First-principles data

Crystal; Space group; System; Theory; Remark; Theoretical E_gap [eV]; measured
Hf₂W₃Mn; R3̄m, no. 166; -; DFT (PBEsol); -; 0.00; -
ordered Sr₀.₅Ca₀.₅O; I4₁/amd, no. 141; -; vdW-DF-C09; -; 3.35; -
Sc₄CS₃; Cmmm, no. 65; -; r²SCAN+rVV10; -; 0.00; -
Cu2NiPt; P4/mmm; -; HSE06 hybrid DFT; -; 0.00; -
Li₂CdSnS₄; I4̄2m, no. 121; -; HSE06 hybrid DFT; -; 3.05; Li2CdSnS4 (orthorhombic, Pmn21): band gap 3.26 eV
LiZnP; F-43m; -3% biaxial strain in the (111) plane, other dimensions held; DFT (PBEsol); -; 0.96; unstrained LiZnP (half-Heusler, F-43m): band gap 2.04 eV
CdZn₂S₃; I4̄m2, no. 119; -; WC; -; 1.45; -
TaNb₃AsSb₃; Pmm2, no. 25; -; DFT (PBEsol); -; 0.00; -
Zr₃Ti₃Ge₂P; P6̄2m, no. 189; -; vdW-DF-cx; -; 0.00; -
Co₃Al; I4/mmm, no. 139; -; HSEsol; -; 0.00; -
ZnSiAs₂; R3m, no. 160; (112̄0) biaxial strain, ε = +1%; WC; -; 0.00; unstrained ZnSiAs2 (chalcopyrite, I-42d): band gap 1.7 eV (300 K, direct)
NaAlSbH; P6₃mc, no. 186; -; CAM-B3LYP; -; 4.77; -
W2IrRh5; Amm2; -; BEEF-vdW; -; 0.00; -
Ti₂AgCu; P4mm, no. 99; at the lattice parameters of Hf₂AgCu; DFT (PBEsol); -; 0.00; -
Ba₂ZnCu; P4/mmm, no. 123; -; r²SCAN+D3(BJ); -; 0.00; -
BaMgBiF; P4/nmm; +2% biaxial strain in the (001) plane, other dimensions held; WC; -; 0.98; unstrained BaMgBiF (LaOAgS-type (1111) tetragonal, P4/nmm): band gap 0.9 eV (powder, diffuse reflectance)
CsNaHgSe₂; I4̄m2, no. 119; at the lattice parameters of CsNaHgTe₂; WC; -; 0.51; -
ordered Si₀.₅Ge₀.₅; Pnnm, no. 58; -; DFT (PBEsol); -; 0.29; Si0.5Ge0.5 (alloy, amorphous): optical gap 1.45 eV (film, hydrogenated a-Si,Ge:H, about 50 at.% Ge, glow discharge, Tauc plot)
ordered GaAs₀.₈Sb₀.₂; R3m, no. 160; -; HSE06 hybrid DFT; -; 0.41; -
HfVBr₆; P3̄1m, no. 162; -; HSE06+D3(BJ); -; 2.75; -
KAgCl₂; P4̄m2, no. 115; -; M05-2X; -; 4.33; -
Ca₂AgAlS₄; I4̄2m, no. 121; -; TPSSh; -; 2.87; -
SiO₂; C2, no. 5; under uniaxial strain of -1.5% in the [100] direction; DFT-LDA; -; 5.73; unstrained SiO2 (quartz, P3121): band gap 9.0 eV (approximate)
LuCoIrGe₂; I4̄m2, no. 119; +1.5% equibiaxial strain in (001), other strain components zero; DFT-LDA; -; 0.00; -
ordered LaP₀.₅Sb₀.₅; P4/mmm, no. 123; -; r2SCAN meta-GGA; -; 0.00; -
L12 TiCo3; Pm-3m; -; MN15-L; doubtful; 0.00; -
Sc3SbSe2; Immm; at 0.5 GPa; HSE06 hybrid DFT; -; 0.00; -
3R-NbSe₂; R3m, no. 160; under uniaxial strain of -1.5% in the [112̄0] direction; PBEsol+DMFT; -; 0.00; unstrained NbSe2 (trigonal prismatic polymorph): band gap 0 eV (a metal, no gap)
Sr₄GeTeI₂; P2/m, no. 10; under uniaxial strain of -1.5% in the [100] direction; DFT (PBEsol); doubtful: the gap is so narrow that the bands may be crossed or inverted; 0.03; -
V₂Ir₃Si; P4/mmm, no. 123; -; HSE06 hybrid DFT; -; 0.00; -
Sc₂AlN₃; Pmmn, no. 59; -; B1WC; -; 1.42; -
TiGeO₄; Cmmm, no. 65; under uniaxial strain of +0.75% in the [001] direction; HSE06 hybrid DFT; -; 2.85; -